DFT results

La2CrO6 (No. 68) by DFT (r2SCAN) -> magnetization M 0.00 μB per atom
Y2TcS4 (No. 36) by r2SCAN+rVV10 (remark: the magnetic order is undecided) -> largest atomic magnetic moment 0.64 μ_B, μ0M 0.00 T, min(E_non-FM) − EFM -1 meV per magnetic atom
Li2Mg(CO3)2 (No. 2) by r2SCAN+rVV10 -> atomic volume 9.2 Å³/atom
alpha-cuprous aluminum tetrachloride by hybrid DFT (HSE06) -> computed energy gap 4.56 eV [measured: optical gap = 4.3 eV (powder, diffuse reflectance edge)]
Sc2WO5 (C2/c) by r2SCAN+U -> transport spin polarization for the optimal current direction 0.0 %, largest altermagnetic band splitting 0.00 eV, average AM spin splitting 0.000 eV, energy of the lowest non-altermagnetic order relative to the lowest altermagnetic order -9.7 meV per magnetic atom
RbLiBe2H6 (No. 5) by DFT (r2SCAN) -> crystal density 1.62 g/cc, atomization energy per atom 2.68 eV atom⁻¹
Cs2CuVSe4 (No. 70) by DFT (r2SCAN) -> electronic dielectric permittivity εel (r2SCAN meta-GGA) 4.95
NiPCl8 (F-43m), double counting: following, kelvin: 600 by PBEsol+DMFT at 600 K, paramagnetic -> Eg (DMFT, paramagnetic) 1.7 eV, maximum persistent local moment μ_loc (one Cartesian component, paramagnetic DMFT) 2.6 μ_B, largest unscreened (instantaneous) local moment along one axis within DMFT 2.64 μ_B